First-principles data

| Formula | Symmetry | Case | observed | Theory | Remark | Result |
|---|---|---|---|---|---|---|
| ordered Ba<sub>0.5</sub>Sr<sub>0.25</sub>Ca<sub>0.25</sub>Te | P2/m | - | - | r2SCAN | - | V/N 39 Å³/atom |
| Sc<sub>4</sub>RhAu<sub>2</sub>Ag(11-20) surface | R-3m | film thickness 4.7 Å | - | HSE06 | - | mean density of states in a window of roughly ±0.2 eV centred on E<sub>F</sub> 0.653 states/eV per atom |
| Zr<sub>2</sub>Nb<sub>2</sub>C<sub>3</sub> | R-3m | V<sub>C</sub><sup>×</sup> defect (next to 6 Nb), simulation box of 28 atoms | - | r2SCAN | - | average displacement of first-nearest-neighbor atoms away from the defect site 0.068 Å; largest displacement of a host atom 0.075 Å |
| NiAl2 | C2/m | (100) surface, 6.4 Å film | - | PBEsol | - | surface energy 1.2 J/m2 |
| ordered Sc<sub>2</sub>As<sub>0.5</sub>Sb<sub>0.5</sub>Bi | P2/m | - | - | r2SCAN | - | lattice constant a 7.149 Å; length of lattice vector b 4.114 Å; cell length c 7.189 Å |
| MnPt<sub>2</sub>Ni<sub>9</sub> | - | slab model of the (0001) surface, thickness ≈ 12 Å, indexed as {111} in the underlying cubic cell | - | PBEsol | - | lattice constant a 5.055 Å; average nearest-neighbor distance 2.486 Å; separation of the outermost nuclei along the surface normal 10.31 Å |
| ScCrO<sub>4</sub> | Cmcm | vanadium on the chromium site, on 1 of 6 sublattice sites | - | PBEsol | - | substitutional energy -2.4 eV |
| Sc<sub>5</sub>PSe<sub>4</sub>(100) surface | I4/m | film thickness 8.5 Å | - | HSE06 | - | work function φ 2.8 eV |
| Sc2ZrGa9 | P4/mmm | neutral O interstitial, 24-atom cell | - | mBEEF | - | mean density of states in a window of roughly ±0.4 eV centred on E<sub>F</sub> 0.365 states/eV per atom |
| TiRh3 | Pm-3m | - | volume 13.96 Å³/atom (diffraction) | r²SCAN+SOC | - | V/N 14 Å³/atom |
| ordered LuSe<sub>0.75</sub>S<sub>0.25</sub> | Pm-3m | - | - | PET-MAD-S 1.6 (machine-learned potential) | - | compression modulus 90 GPa |
| Hf2Ta4SiGe3 | Amm2 | - | - | PET-MAD-S 1.6 (machine-learned potential) | - | enthalpy of formation -0.5 eV/atom |
| Fr<sub>2</sub>PdSe<sub>2</sub> | Immm | Cl<sub>Se</sub> defect, on 1 of 14 sublattice sites | - | HSE06 | - | substitutional energy -0.2 eV |
| LiAlSe2 (110) | No. 122 | slab thickness = 6.2 Å | - | LDA | - | IP 6.1 eV |
| Ga<sub>4</sub>Al<sub>3</sub>Sb<sub>7</sub> | P1 | Al<sub>Ga</sub><sup>×</sup> defect (site 2 of 2), 28-atom supercell, referenced to the pure elements | - | HSE06 | doubtful: it includes the strain energy of another functional's geometry | defect formation energy -0.1 eV |
| AlCl5Y4(010) surface | C2/m | slab thickness = 5.6 Å | - | HISS | - | work function φ 3.0 eV |
| BiSbSSe2 | Cm | - | - | HSE06@PBE | - | theoretical bandgap 0.7 eV |
| MgIn<sub>2</sub>CuAl<sub>3</sub>Ge<sub>2</sub> | Amm2 | - | - | r2SCAN | - | V/N 19 Å³/atom |
| W5Mo3 | R32 | - | - | MACE-MPA-0 (machine-learned potential) | - | G<sub>Hill</sub> 66.19 GPa; aggregate Young's modulus Y (VRH) 183.0 GPa; elastic modulus C<sub>11</sub> 345.1 GPa; elastic modulus C<sub>12</sub> 205.0 GPa; elastic modulus C<sub>13</sub> 231.3 GPa; elastic modulus C<sub>33</sub> 315.4 GPa |
| B2 CoAl | Pm-3m | Ni<sub>Co</sub> defect, on 1 of 16 sublattice sites | - | MS-B86bl | doubtful: it includes the strain energy of another functional's geometry | substitutional energy 0.2 eV |
| ordered Mg<sub>0.4</sub>Zn<sub>0.6</sub>O | C2 | - | - | SCAN+rVV10 | - | V/N 12 Å³/atom |
| Rb<sub>2</sub>AgRhCl<sub>6</sub>(110) surface | Fm-3m | film thickness 10.5 Å | - | HSE06 | - | theoretical bandgap 1.6 eV |
| TiRhCo<sub>4</sub> | F-43m | Mg<sub>Ti</sub> defect, on 1 of 4 sublattice sites | - | BLYP | doubtful | mean density of states in a window of roughly ±0.4 eV centred on E<sub>F</sub> 1.289 states/eV per atom; electron spin polarization in an energy window around E<sub>F</sub> -60.16 %; M<sub>tot</sub> per cell 25.51 μB; highest spin magnetic moment among all atomic sites 1.567 μB |
| Ti<sub>3</sub>Nb<sub>3</sub>C<sub>2</sub>N<sub>4</sub> | Pm | V<sub>C</sub><sup>×</sup> defect (next to 4 Nb and 2 Ti), 24-atom supercell, referenced to the pure elements | - | BLYP | doubtful: it includes the strain energy of another functional's geometry | defect formation energy 0.3 eV |